Q: What does SevenNet-0 (machine-learned potential) give for YAgOS in R3m, no. 160?
A: The bulk modulus B0 is 73 GPa.

Task: estimate the PET-OMAD-S+D3(BJ) (machine-learned potential) result for GaSc2In2N5 in R3m.
Answer: G_Hill 102.0 GPa, VRH-averaged elastic modulus E 262.1 GPa, single-crystal elastic constant C11 360.1 GPa, single-crystal elastic constant C12 146.3 GPa, single-crystal elastic constant C13 112.4 GPa and single-crystal elastic constant C33 367.7 GPa

Task: estimate the DFT (PBEsol) result for Ni3Sn2Bi2 in Cm (-1% biaxial strain in the (010) plane).
Answer: E_strain 1.789 meV atom⁻¹ and average of the two in-plane principal stresses (tension taken as positive) -1.534 GPa

Task: estimate the PET-OMat-S (machine-learned potential) result for AgCuS in Cmcm, no. 63 (+3% (001) biaxial strain, out-of-plane dimension fixed).
Answer: E_strain 14.84 meV atom⁻¹ and average of the two in-plane principal stresses (tension taken as positive) 3.801 GPa

Task: estimate the DFT (r2SCAN) result for IrNi2Cu2 in I4/mmm, no. 139.
Answer: net spin moment 0.32 μB/atom

Task: estimate the DFT (PBEsol) result for CaInAs in P63/mmc.
Answer: formation energy per atom -0.47 eV atom⁻¹

Task: estimate the PET-MAD-S 1.6+D3(BJ) (machine-learned potential) result for Cd3Be3SSe5 in P3m1, no. 156 ((0001) in-plane biaxial strain of -3%).
Answer: V/N 20.8 A^3/atom

Q: What does DFT (PBEsol) give for ScZnInO4 in R3m, no. 160 (+2.25% (11-20) biaxial strain, out-of-plane dimension fixed) (remark: doubtful: two programs disagree under PBEsol)?
A: The E_strain is 11.98 meV atom⁻¹.

Task: estimate the Tersoff (force field) result for SiGe in P3m1, no. 156.
Answer: single-crystal elastic constant C44 49.71 GPa

Task: estimate the DFT (PBE) result for β-Si3N4 in P6_3/m, no. 176 (uniaxially strained by +3.6% along [1-100]).
Answer: hole eff. mass (directional harmonic avg.) 1.105 m_0, E_strain 13.50 meV atom⁻¹ and σ_uniaxial (tensile > 0) 11.58 GPa

Q: What does DFT (PBEsol) give for TaNb3V2C6 in C2/m, no. 12 (uniaxially strained by -0.8% along [010])?
A: The V/N is 10.3 A^3/atom.

Task: estimate the DFT (PBE) result for CsLiClI in R3m (remark: without LO-TO splitting).
Answer: ω_max(Γ) 217 cm⁻¹

Q: What does DFT-LDA give for SnMoS4 in P3m1, no. 156 (at 4 GPa)?
A: The calculated electronic band gap is 0.00 eV.

Q: What does DFT (r2SCAN) give for TiGeO4 in P-421m?
A: The formation energy per atom is -2.57 eV atom⁻¹.

Task: estimate the DFT (PBE) result for KRbAu2 in Fm-3m, no. 225 ((001) in-plane biaxial strain of -1.6%) (remark: without LO-TO splitting).
Answer: ω_max(Γ) 98 cm⁻¹

Task: estimate the DFT (PBEsol) result for PtCrO2 in C2/m, no. 12.
Answer: average DOS within approximately ±0.4 eV of the Fermi level 0.187 states/eV per atom and maximum atom-resolved spin moment 2.173 μB

Task: estimate the DFT (PBEsol) result for MgZnO2 in P3m1.
Answer: lowest zone-centre optic mode frequency (negative when imaginary) 83.95 cm⁻¹, average ε∞ 3.820 and long-wavelength index of refraction (isotropic average) 1.954

Q: What does DFT (PBEsol) give for NaLaTi2O6 in Amm2, no. 38 ((010) in-plane biaxial strain of -2.4%) (remark: doubtful)?
A: The average electron effective mass is 0.59 m_0.

Q: What does PBE+U give for Ba8EuB6N12 in Pm-3m, no. 221?
A: The a-axis lattice constant is 7.999 Å.

Q: What does PET-OMat-S (machine-learned potential) give for Co2Ni2Ag in R-3m, no. 166?
A: The V/N is 12.3 A^3/atom.

Task: estimate the r2SCAN+rVV10 result for SeS2 in C2, no. 5 ((010) in-plane biaxial strain of +2%).
Answer: E_strain 4.013 meV atom⁻¹ and average of the two in-plane principal stresses (tension taken as positive) 1.255 GPa

Task: estimate the PBEsol0 result for K2CuAs in Cmcm (at 4.5 GPa).
Answer: calculated electronic band gap 2.57 eV

Q: What does GW (G0W0@PBE) give for 2H-WSe2 (remark: doubtful)?
A: The calculated electronic band gap is 1.38 eV.
Experimentally, it has a band gap of 1.2 eV (indirect).

Q: What does WC give for RuFe2Pt in P4/mmm, no. 123?
A: The average DOS within approximately ±0.4 eV of the Fermi level is 1.025 states/eV per atom and the maximum atom-resolved spin moment is 2.506 μB.

Q: What does DFT (PBE) give for TiAgAl2 in P4/mmm, no. 123 (at 6 GPa) (remark: without LO-TO splitting)?
A: The ω_max(Γ) is 351 cm⁻¹.

Q: What does rigid-ion Morse (force field) give for tetragonal SrTiO3 in I4/mcm (remark: doubtful)?
A: The V/N is 12.1 A^3/atom.
In experiments on it, the volume is 11.84 Å³/atom (diffraction).

Task: estimate the DFT (PBEsol) result for LaScSi2O7 in C2, no. 5 (cell parameters taken from YScSi2O7).
Answer: average nearest-neighbor distance 1.720 Å and mean bond length between the La site and its 6 nearest neighbours 2.375 Å

Task: estimate the revTPSS result for Cd5Zn3S4Se4 in Cm, no. 8.
Answer: calculated direct gap Eg,dir 0.918 eV

Q: What does DFT (PBE) give for LiGaF4 in P-43m, no. 215?
A: The calculated electronic band gap is 5.55 eV.

Task: estimate the DFT (PBE) result for Nb3N5 in Cmcm, no. 63 (uniaxially strained by +3.6% along [100], zero transverse strain).
Answer: average electron effective mass 0.42 m_0

Q: What does DFT-LDA give for InGaPSb in Pmm2, no. 25?
A: The V/N is 26.2 A^3/atom.

Task: estimate the GFN1-xTB (tight binding) result for hcp Sn in P63/mmc.
Answer: Debye temperature from elastic constants 297.2 K
Experimentally, Sn (phase not stated) has a Debye temperature of 195 K (calorimetric, low-temperature limit).